First-principles data

[PBEsol] ordered Zr0.125Ti0.875Si (space group Amm2): density of states within about 0.4 eV of the Fermi level = 0.589 states/eV per atom
[LAK] zinc blende InBi, +3% (110) biaxial strain, out-of-plane dimension fixed (remark: doubtful): density of states within about 0.2 eV of the Fermi level = 0.054 states/eV per atom
[PBE] Li-Ag-Au compound Li2AgAu (space group Fm-3m): volume = 15.5 Å³ per atom
[RPBE] BaCaZr2O6 (space group Amm2) (remark: doubtful: it includes the strain energy of another functional's geometry): formation energy = -3.04 eV per atom
[SevenNet-l3i5 (machine-learned potential)] ordered Sn0.5Si1.5GeC (space group Pm) (remark: doubtful: it relaxed to a cell whose proportions differ from the given one's by over 8%): volume = 16.9 Å³ per atom
[LDA] GaSb (gallium antimonide): Vickers hardness (empirical estimate) = 5.025 GPa, longitudinal speed of sound in a polycrystal = 4.189 km/s, transverse speed of sound in a polycrystal = 2.405 km/s, elastic Debye temperature = 263.1 K [experimental value: Knoop hardness = 4.41 GPa, longitudinal speed of sound = 4.3 km/s, transverse speed of sound = 2.52 km/s, Debye temperature = 266 K (zincblende, 300 K)]
[PBEsol] L12-ordered NiPd3 (remark: doubtful): net magnetic moment = 0.36 μB per atom
[PBE] ordered CdS0.75Se0.25 (space group Cm), at 6 GPa: lattice constant a = 15.19 Å, lattice constant b = 4.114 Å, lattice constant c = 7.115 Å, density = 5.279 g/cm³, mean distance to the nearest neighbour = 2.503 Å, shortest distance from Se to its first shell of neighbours = 2.577 Å